Calculated properties

tetragonal ordered Sn₀.₂₅Ge₀.₇₅Se₂ (P-4, No. 81), indium atom occupying a germanium lattice site (site 1 of 2), substituted fraction x = 1/6 by PW91 (remark: doubtful: it includes the strain energy of another functional's geometry) → substitution energy E_sub 0.41 eV
HfZrN2 (P-6m2), neutral Zr vacancy, 36-atom cell, from the pure elements by DFT-PBE → ΔEf 3.75 eV
trigonal SnO₂ (tin dioxide) (P3₁21, No. 152), (0001) face, 10.4 Å thin film by PET-OMAD-S (machine-learned potential) → E_surf 0.63 J m⁻²
tetragonal PbTe (lead telluride) (I4/mmm, No. 139), neutral vacant lead site, (001)-oriented, in-plane biaxial strain of +1%, supercell size 32 atoms by r2SCAN+rVV10 (remark: doubtful: the moment doesn't fit the electron count, so bands are partly filled on this k-mesh) → net spin magnetisation per cell 0.761 μ_B, largest local spin magnetic moment μ_spin 0.095 μ_B
monoclinic ThSe₂S (Pm, No. 6) by mBJ → harmonic mean of the directional hole effective masses 1.694 m_0
cubic V₄ON₃ (Pm-3m, No. 221) by DFT (LDA) → mass density 6.507 g/cc, average nearest-neighbor distance ⟨dNN⟩ 2.029 Å, lattice parameter a 4.058 Å, average distance between O and its 6 nearest neighbours 2.029 Å, average distance between N and its 6 nearest neighbours 2.029 Å
monoclinic Bi₄SbAs₃Se₆Te₆ (Pm, No. 6) by HSE06+D3(BJ) (remark: doubtful: it includes the strain energy of another functional's geometry) → excess enthalpy over a mechanical mixture of Cm Bi₂Sb₂Se₃Te₃ and Cm Bi₂As₂Se₃Te₃ 2.104 meV/atom
trigonal Ba-Mg-Bi compound BaMg₂Bi₂ (P-3m1, No. 164), neutral vacant bismuth site, (0001)-oriented, in-plane biaxial strain of +1.5%, supercell size 30 atoms by DFT-PBE (remark: doubtful) → net spin magnetisation per cell 0.335 μ_B, largest local spin magnetic moment μ_spin 0.009 μ_B
WMoSSe3 (Cm), sheet, 1 layer by MACE-MPA-0 (machine-learned potential) (remark: doubtful: it includes the strain energy of another functional's geometry) → formation energy -0.67 eV atom⁻¹
cubic CsKAgInCl₆ (F-43m, No. 216) by DFT-PBEsol → effective mass of electrons 0.26 m_0
rhombohedral tantalum niobium nitride TaNb₅N₆ (R32, No. 155), bismuth atom occupying a niobium lattice site (site 1 of 3), Bi doping level: 20% by DFT-PBE → average DOS within approximately ±0.4 eV of the Fermi level 0.337 states/eV per atom
B20 cobalt monosilicide, aluminum atom occupying a silicon lattice site, substituted fraction x = 1/16 by PET-OMat-S+D3(BJ) (machine-learned potential) → substitution energy E_sub 0.11 eV
Au2WS4 (P-42m) by PBE+D3(BJ) (remark: doubtful) → effective mass of electrons 0.55 m_0
Sn2GeSe6 (C2/m) by SCAN (remark: doubtful: it includes the strain energy of another functional's geometry) → formation energy -0.25 eV atom⁻¹
orthorhombic SnGeSi₄ (Imm2, No. 44) by PET-OMAD-S (machine-learned potential) → atomic volume 22.5 Å³ per atom
BiSbSeS2, sheet by PBE+D3(BJ) (remark: doubtful: it includes the strain energy of another functional's geometry) → enthalpy of mixing from the two-dimensional end members BiSbS₃ and BiSbSe₃ of the same structure type 4.317 meV/atom
3R-tungsten disulfide, two-dimensional structure, 5 ML by DFT (LDA) (remark: doubtful) → ionisation energy 5.05 eV; vs lab value: WS2 (R3m): ionisation energy 5.74 eV (film, 1 layer)
rhombohedral hafnium tantalum silicide HfTaSi₂ (R-3m, No. 166) by DFT-PBEsol → min. optical phonon freq. at Γ (imag. as negative) 116.2 cm-1
tetragonal HfZrCN (P4/mmm, No. 123), (110) face, 4.6 Å thin film by DFT-PBEsol → average nearest-neighbor distance ⟨dNN⟩ 2.202 Å, distance between the top and bottom atomic planes of the slab 2.383 Å, shortest interatomic distance d_min 2.134 Å
monoclinic ordered BiSbSe₁.₅Te₁.₅ (Cm, No. 8), two-dimensional structure, 1 ML by SevenNet-l3i5+D3(BJ) (machine-learned potential) → formation energy -0.19 eV atom⁻¹
Y4AgHg2In (R-3m), (11-20) surface, 12.9 Å film by DFT (LDA) → average DOS within approximately ±0.2 eV of the Fermi level 1.090 states/eV per atom
InAl2As3 (I-4m2), (100) surface, 8.2 Å film by revPBE → ionisation energy 4.94 eV
Mo (molybdenum), (111) face, 8.1 Å thin film by BLYP (remark: doubtful: it includes the strain energy of another functional's geometry) → E_surf 2.42 J m⁻²; vs lab value: Mo (Im-3m): mean surface energy 1.96 J/m² (solid-vapor, at the melting point)
chalcopyrite copper indium sulfide (I-42d, No. 122), (110) face, 5.8 Å thin film by DFT-PBE → CBM depth below vacuum 4.04 eV; vs lab value: CuInS2 (chalcopyrite, I-42d): electron affinity 4.04 eV